DFT results

* Pt4CuZn3 (I4/mmm), -3% biaxial strain in the (110) plane: PET-OMat-S (machine-learned potential) atomic volume 14.0 Å³ per atom
* Na$_3$VTe$_4$ (R3m, #160), at 3 GPa: BEEF-vdW atomic volume 28.0 Å³ per atom
* Lu$_3$Rh$_2$Pt (P4/mmm, #123): MS-PBEl atomic volume 19.0 Å³ per atom
* Be5Fe (F-43m), -1.5% uniaxial strain along [001]: LDA atomic volume 7.8 Å³ per atom
* NbPd$_2$ (Immm, #71), +2% uniaxial strain along [100]: PBEsol atomic volume 15.4 Å³ per atom
* SrPdS (I41md): r2SCAN atomic volume 21.6 Å³ per atom
* Y$_3$Ni$_4$Si$_4$ (Immm, #71): r2SCAN atomic volume 15.9 Å³ per atom
* TaS3 (Cmcm): rVV10 atomic volume 19.0 Å³ per atom; vs experiment: TaS3 (P21/m): volume 18.56 Å³/atom (diffraction)
* Cr2SSe2 (R-3m): rev-vdW-DF2 atomic volume 18.8 Å³ per atom
* AgMgInTe3 (Cm): r2SCAN atomic volume 34.0 Å³ per atom
* Ti2Sn (P63/mmc), +3% uniaxial strain along [11-20]: HSE06 atomic volume 18.2 Å³ per atom; vs experiment: unstrained Ti2Sn (P63/mmc): volume 17.81 Å³/atom (diffraction)
* Ta$_3$AgAu (Fmm2, #42), I4mm order: r2SCAN+D3(BJ)-ATM atomic volume 17.4 Å³ per atom
* D022 VAl3 (I4/mmm): r2SCAN+rVV10 atomic volume 14.4 Å³ per atom
* HfFe6Ge6 (P6/mmm), -0.8% biaxial strain in the (10-10) plane: PBEsol atomic volume 12.9 Å³ per atom; vs experiment: unstrained HfFe6Ge6 (P6/mmm): volume 13.47 Å³/atom (diffraction)
* Fe$_7$Co$_5$PtNi (P4mm, #99), at 10 GPa: r2SCAN atomic volume 11.2 Å³ per atom
* HP1-SiS2 (P21/c), -3.6% uniaxial strain along [001]: rev-vdW-DF2 atomic volume 22.4 Å³ per atom; vs experiment: unstrained SiS2 (I-42d): volume 21.34 Å³/atom (diffraction)